Simulation summary

Within r2SCAN, sulfur at the oxygen position (4-fold site) in La2 O6 Pd1 Sc1 (C2/m) (1 in every 18 substituted) is found to have a substitution energy E_sub of 2.74 eV. Within BEEF-vdW, Au6 Cu1 In1 Sn8 (P-3m1) (remark: doubtful) is found to have a DOS within ~0.4 eV of EF of 0.399 states/eV per atom. A neutral missing sulfur atom (next to 1 Nb and 2 Ta) in Mo1 Nb1 S8 Ta2 (Pmm2) (24-atom simulation cell) was studied in HSE06+D3(BJ), where its DOS within ~0.4 eV of EF equals 0.286 states/eV per atom. Within PBEsol, Pb substituting for Ta (site 2 of 5) in Ta11Nb (Cmmm) (9.09% Pb) is found to have a DOS within ~0.4 eV of EF of 0.948 states/eV per atom. the (110) Cr1 N2 Ni1 surface (I-42d) (4.5 Å thin film) was studied in PBEsol, where its mean NN distance equals 1.760 Å, its slab thickness d between the centres of the outermost atoms equals 3.232 Å and its smallest interatomic separation equals 1.663 Å. the (010) Al2 Ca2 Ga1 surface (C2/m) (4.5 Å thin film) was studied in PET-OMat-S (machine-learned potential), where its specific surface energy equals 0.76 J m⁻². A neutral Rh vacancy (site 4 of 4) in Ta2MoRh9 (P4/mmm) (48-atom cell, from the pure elements) was studied in HSE06 (remark: doubtful: it includes the strain energy of another functional's geometry), where its ΔEf equals 3.14 eV. Gallium at the magnesium position (site 1 of 2) in Cd1 Mg3 O4 (Pmn2_1) (1 in every 12 substituted) was studied in PBEsol, where its substitution energy E_sub equals 1.96 eV. Within MACE-MPA-0 (machine-learned potential), sodium at the antimony position in Sb2 Sn1 Te4 (R-3m) (1 in every 8 substituted) (remark: doubtful: it includes the strain energy of another functional's geometry) is found to have a substitution energy E_sub of -1.02 eV. Within HSE06, a neutral missing yttrium atom (site 1 of 2) in Ga3 Y2 Zn1 (P3m1) (24-atom simulation cell) is found to have a DOS within ~0.4 eV of EF of 0.268 states/eV per atom. Ca1 Cl6 Mn1 (C2) was studied in HISS, where its net magnetization equals 0.38 μB per atom. Au4 Ga3 La2 Zn1 (P-4m2) was studied in vdW-DF3-opt1, where its DOS within ~0.4 eV of EF equals 0.593 states/eV per atom. Within r²SCANh, copper at the calcium position in CaGeO3 perovskite (Pnma) (1 in every 8 substituted) is found to have a computed energy separation between the highest filled and lowest empty states of 2.235 eV, a total spin magnetic moment of the cell of 1 Bohr magnetons and a largest on-site spin moment of 0.736 Bohr magnetons. Hf3 S4 Se4 Ti1 (Cm) was studied in r²SCAN+D3(BJ), where its direction-averaged hole mass mh (harmonic mean) equals 0.270 m₀. Within optB88-vdW, Mg substituting for W in WRh3 (P63/mmc) (1 in 6) (remark: doubtful: it includes the strain energy of another functional's geometry) is found to have a substitution energy E_sub of -0.09 eV. Ag1 Li1 Mo1 O4 (I-4) was studied in HSE06, where its enthalpy of formation equals -1.67 eV per atom. Within r2SCAN, the (110) Ir4 Mg1 Sc5 surface (P4/mmm) (4.4 Å thin film) is found to have a mean NN distance of 2.669 Å, a slab thickness d between the centres of the outermost atoms of 2.390 Å and a smallest interatomic separation of 2.585 Å. Fe1 Ga1 Mn1 Ru1 (R3m) was studied in PBEsol+DMFT, where its maximum long-time d-shell magnetic moment in the paramagnetic phase equals 2.685 Bohr magnetons and its largest instantaneous d-electron local moment equals 3.047 Bohr magnetons. Within r2SCAN, the (11-20) C1 Ga1 V2 surface (R3m) (7.2 Å thin film) (remark: doubtful: it includes the strain energy of another functional's geometry) is found to have a specific surface energy of 2.80 J m⁻². Within PET-MAD-S 1.6 (machine-learned potential), Pb4 Se5 Sn1 (C2/m) (remark: without LO-TO splitting) is found to have an ω_max(Γ) of 131 1/cm. In experiments on Pb0.8Sn0.2Se (alloy, Fm-3m), the highest zone-centre phonon is 49 cm⁻¹ (film, 300 K, infrared reflectance). the (100) Fe1 Ir1 Si2 Y1 surface (I-4m2) (4.0 Å thin film) was studied in PBEsol+DMFT, where its maximum long-time d-shell magnetic moment in the paramagnetic phase equals 2.305 Bohr magnetons and its largest instantaneous d-electron local moment equals 2.563 Bohr magnetons. Within GAM, Mg5In (Cmmm) is found to have a DOS within ~0.4 eV of EF of 0.451 states/eV per atom. Pt substituting for Pd (9-fold site) in CaPd4Al6 (P-6m2) (1 in 12) was studied in HSE06, where its DOS within ~0.4 eV of EF equals 0.286 states/eV per atom. A neutral missing oxygen atom in Ca1 O6 Ra2 Se1 (Fm-3m) (40-atom simulation cell) was studied in r2SCAN, where its maximum change in position of a host atom equals 0.198 Å.